First-principles data

optB88-vdW predicts that Al1 Ga1 In2 O6 [#8] has a computed energy band gap of 1.15 eV. PBE predicts that Nb1 O4 V1 [#14] (AFM stacking of FM (001) layers) has a volume per atom of 11.2 Å³/atom. PBE gives Li2 N1 P1 Pb1 [#123] an elastic constant C33 of 131.7 GPa and an elastic constant C44 of 23.55 GPa. r2SCAN gives As1 Cs2 I6 Li1 [#123] a computed energy band gap of 0.00 eV. PET-MAD-S 1.6 (machine-learned potential) predicts that Cd2Zn3SeTe4 [Imm2] has a ΔHf of -0.62 eV/atom. PET-MAD-S 1.6 (machine-learned potential) predicts that C4 Nb1 Si3 [#156] has a volume per atom of 11.3 Å³/atom. PBEsol gives Ge1 O8 Ti1 Zr2 [#82] a ΔHf of -3.03 eV/atom. PBE predicts that Ag5 Cu1 Sn2 [#25] (-1% [010] uniaxial strain) has a D(E) averaged from about 0.2 eV below to about 0.2 eV above EF of 0.291 states/eV per atom, an energy difference ΔE with respect to the unstrained lattice of 0.404 meV per atom and a σ_uniaxial (tensile > 0) of -0.709 GPa. PBEsol predicts that Au2CdSiSe4 [I-4] has a crystallographic density Dx of 7.118 g/cc, a ⟨dNN⟩ of 2.426 angstrom, an a of 5.861 angstrom, a lattice parameter c of 11.55 angstrom and a ⟨d⟩ from the Au site to its 4 NNs of 2.581 angstrom. Measurements on unstrained Fe1 Li1 O8 S2 (P21/c) find an ordered moment of 4.33 μB (for Fe, 1.85 K, neutron powder diffraction). PBE+U gives Fe1 Li1 O8 S2 [#12] (biaxially strained by +1.5% in the (100) plane, cell otherwise fixed) a maximum site-projected spin moment of 4.177 μB. PBEsol predicts that La2 O6 Pb1 Sn1 [#146] has a harmonic average of the effective mass of holes over crystal directions of 1.990 mₑ. rSCAN gives Mg2PtPd [Fm-3m] a D(E) averaged from about 0.2 eV below to about 0.2 eV above EF of 0.347 states/eV per atom and an average band velocity magnitude at EF of 8.208 10⁵ m/s. PBEsol predicts that CsCl-type RhFe (remark: doubtful) has a directionally averaged bare plasma frequency of 5.904 eV. r2SCAN predicts that Se8 Ti3 Zr1 [#115] has a crystallographic density Dx of 4.954 g/cc, a ⟨dNN⟩ of 2.529 angstrom, an a of 5.163 angstrom, a lattice parameter c of 10.90 angstrom and a ⟨d⟩ from the Se site to its 3 NNs of 2.577 angstrom. PBEsol gives Al1 Cu2 Ga1 O4 [#164] a G_Hill of 70.65 GPa, a modulus of elasticity (Hill average) of 186.7 GPa, an elastic constant C11 of 267.8 GPa, an elastic constant C12 of 82.43 GPa and an elastic constant C13 of 102.4 GPa. PET-OMAD-S (machine-learned potential) gives Si4 Ti2 V1 W1 [#47] a lowest zone-centre optic mode frequency (negative when imaginary) of -98.19 cm-1. In experiments on ZrRu (Pm-3m), a = 3.253 Å (diffraction). PBEsol predicts that CsCl-type ZrRu has an a of 3.232 angstrom, a crystallographic density Dx of 9.457 g/cc and a ⟨dNN⟩ of 2.799 angstrom. LDA predicts that In1 N6 Sc5 [#12] has a computed lowest direct band-gap energy E_dir of 0.887 eV. BLYP+D3 gives Al3 As1 Sb2 [#156] a volume per atom of 28.5 Å³/atom. LDA gives copper gallium oxide [#99] (remark: doubtful: it includes the strain energy of another functional's geometry) a ΔHf of -0.94 eV/atom. Experimentally, FePt (P4/mmm) has a saturation moment per atom of 1.7 μB (magnetization). PW91 gives FePt [R-3m] a net spin moment of 1.56 μB per atom. Experiment gives Na4TeO5 (P-1) at ambient pressure a volume of 11.88 Å³/atom (diffraction). PET-OMat-S+D3(BJ) (machine-learned potential) gives Na4TeO5 [P-1] (at 12 GPa) a volume per atom of 10.7 Å³/atom. LDA predicts that cadmium antimonide [#61] ((001) plane strained biaxially by -0.75%) has an energy difference ΔE with respect to the unstrained lattice of 1.055 meV per atom and an average in-plane stress (σxx + σyy)/2 (tensile > 0) of -0.719 GPa. In experiments on Cu1 S3 Ta1 (Pnma), the optical gap is 1.0 eV (roughly, at an unstated temperature, by diffuse reflectance, on a powder). rSCAN predicts that Cu1 S3 Ta1 [#62] has a computed energy band gap of 0.53 eV.